Calculated properties

[GGA-PBEsol] Ti₂TaRu₃ in P4/mmm: atomic volume = 14.6 Å^3/atom
[LDA] Ga₂AlN₃ in P3m1: atomic volume = 10.9 Å^3/atom
[GGA-PBE] rock-salt CaSe in Fm3̄m: atomic volume = 26.4 Å^3/atom
[GGA-PBEsol] MoP in P-6m2, at 6 GPa: atomic volume = 13.8 Å^3/atom [lab value: MoP (P-6m2) at ambient pressure: volume 14.35 Å³/atom (diffraction)]
[PBE+D3(BJ)] hexagonal CdS: atomic volume = 25.0 Å^3/atom [lab value: volume 25.12 Å³/atom (diffraction)]
[optB88-vdW] zinc-blende HgTe: atomic volume = 37.7 Å^3/atom [lab value: volume 34.01 Å³/atom (diffraction)]
[GGA-PBE] zinc-blende CdTe in F4̄3m, at 2 GPa: atomic volume = 34.7 Å^3/atom [lab value: CdTe (F-43m) at ambient pressure: volume 34.01 Å³/atom (diffraction)]
[RPBE] zinc-blende ZnSe in F4̄3m, +1% biaxial strain in the (111) plane: atomic volume = 25.8 Å^3/atom [lab value: unstrained ZnSe (F-43m): volume 22.55 Å³/atom (diffraction)]